Calculated properties

ordered Cs0.5K0.5Au (space group #225) was studied in r2SCAN, where its formation energy per atom equals -0.30 eV/atom. Within BEEF-vdW, KBaSb (space group #194) is found to have a cell volume per atom of 40.5 Å³ per atom. Ba2CuTeO6 (space group #12) was studied in r2SCAN+rVV10, where its cell volume per atom equals 14.0 Å³ per atom. In the lab, Ba2CuTeO6 (I4/m) shows a volume of 13.50 Å³/atom (diffraction). Within r2SCAN, ordered Cs0.5Na0.25Li0.25Se (space group #121) is found to have a formation energy per atom of -1.01 eV/atom. Within r2SCAN, AgReO4 (space group I41/a) is found to have a shear modulus of 13 GPa and an elastic modulus (E) of 35 GPa. HfOs2 (space group P63/mmc) was studied in PBE, where its net magnetic moment μ equals 0.00 μB/atom. PdAu2Ga6 (space group #164) was studied in r2SCAN, where its formation energy per atom equals -0.30 eV/atom. Within r2SCAN+U+rVV10, Mn2AsCl (space group #99) is found to have a maximum on-site magnetic moment of 4.38 Bohr magnetons, a μ_0M of 0.00 T and an energy by which FM order is favored over the best competing order of -140.2 meV per magnetic atom. AlHTe (space group #31) was studied in HSE06, where its formation energy per atom equals -0.32 eV/atom. Within r2SCAN, VFe (space group #65) is found to have a B_0 of 173 GPa. Experimentally, VFe (Pm-3m) has a bulk modulus of 176 GPa (ultrasonic pulse-echo). Within HSE06, Sr2MgP2 (space group #62) is found to have a calculated direct band gap of 1.92 eV. PdS6Br2 (space group #2) was studied in rev-vdW-DF2, where its formation energy per atom equals -0.12 eV/atom. MnRe2O6 (space group C2/m) was studied in r2SCAN+U, where its mass density equals 8.55 g/cc, its ΔE vs. competing phases equals 27 meV per atom and its density of states at the Fermi level equals 0.26 per eV per atom. Ga2SeS (space group R3m) was studied in PBE, where its calculated direct band gap equals 1.67 eV. Bi2PoO2 (space group #139) was studied in r2SCAN+rVV10, where its cell volume per atom equals 20.8 Å³ per atom. ordered In0.5Al0.5N (space group #122) was studied in r2SCAN+rVV10, where its calculated electronic band gap equals 1.81 eV. In experiments on In0.5Al0.5N (alloy, wurtzite, P63mc), the optical gap is 2.56 eV (film, sputtered on sapphire, degenerate n-type 10^20-10^21 cm-3, Burstein-Moss shifted). ordered Cs0.5Rb0.5PdF3 (space group #225) was studied in r2SCAN, where its formation energy per atom equals -2.14 eV/atom. LiCr2F6 (space group #7) was studied in r2SCAN, where its formation energy per atom equals -3.00 eV/atom. Within r2SCAN, tysonite lanthanum(III) fluoride (space group #165) is found to have a formation energy per atom of -4.51 eV/atom. Experiment gives it a formation enthalpy of -405 kcal/mol, or -4.39 eV/atom (298 K). Within r2SCAN+U, FeF2 (space group C2/m) is found to have a formation energy per atom of -2.49 eV/atom. Experimentally, FeF2 (P42/mnm) has a formation enthalpy of -712 kJ/mol (298 K, thermochemical tables). Within r2SCAN, Mo5B3 (space group #140) (spin-unpolarized) is found to have a shear modulus of 178 GPa and an elastic modulus (E) of 449 GPa. Within r2SCAN, ordered Cs0.5K0.5O (space group #189) (remark: the crystal is unstable) is found to have a decomposition energy per O2 released of 1.86 eV per molecule. sodium yttrium oxide (NaYO2) (space group #141) was studied in r2SCAN, where its net magnetic moment μ equals 0.00 μB/atom. Within PBE, TlBa2SbO6 (space group #225) is found to have a mass density of 7.48 g/cc, a ΔE vs. competing phases of -9 meV per atom, a cohesive energy E_c of 4.56 eV/atom and a density of states at the Fermi level of 0.06 per eV per atom.